Calculated properties

- CaAuCu4 [F-43m, #216]: GGA-PBEsol K_0 115 GPa
- HfZrTa2Ge2 [I4mm, #107]: GGA-PBEsol K_0 165 GPa
- RhNiHg2 [P4/mmm, #123]: GGA-PBEsol K_0 164 GPa
- Ba2PBr [R-3m]: GGA-PBEsol K_0 32 GPa
- Cd2GeSe4 [I-42m, #121]: GGA-PBEsol K_0 29 GPa
- AuGaSSe [P63mc]: HSE06+D3(BJ) K_0 32 GPa
- Ti4SbN2S [P-6m2]: GGA-PBEsol K_0 175 GPa
- InGa3BAs5 [R3m, #160]: MACE-MPA-0 (machine-learned potential) K_0 65 GPa
- Ag2GeSeTe [P21/m]: GGA-PBEsol K_0 44 GPa
- Ba2SH2 [P-3m1, #164]: GGA-PBEsol K_0 37 GPa
- AgGa3As2Se2 [P-4m2, #115]: DFT-LDA K_0 71 GPa
- NbS2F2 [P-1]: rVV10 K_0 42 GPa
- ZrTiPd [P4/nmm, #129]: HSE K_0 140 GPa
- Ba4MgSn [P4/mmm, #123]: HISS K_0 14 GPa
- InGa2AlSb4 [I-4]: PET-OMat-S (machine-learned potential) K_0 44 GPa
- Cs2K2Cd4AsP3 [Cm, #8]: PET-MAD-S 1.6 (machine-learned potential) K_0 32 GPa
- TaPtNi2 [I4/mmm]: GGA-PBEsol K_0 259 GPa
- Sc2RuIr [P4/mmm, #123]: PET-OMAD-S (machine-learned potential) K_0 154 GPa
- LaY4Cu [P4/mmm]: HSE K_0 41 GPa
- YFeB2O6 [R-3, #148]: GGA-PBEsol (remark: not the ground state) K_0 163 GPa
- WNb5 [C2/m, #12]: PET-OMat-S (machine-learned potential) K_0 185 GPa
- Y2ScZrP4 [P2/m, #10]: PET-OMAD-S (machine-learned potential) K_0 104 GPa
- CoSi [C2/m, #12]: r²SCAN K_0 201 GPa [measured: CoSi (P213): bulk modulus 207 GPa]
- Ta2RuNiSn2 [I-42d, #122]: GGA-PBEsol K_0 174 GPa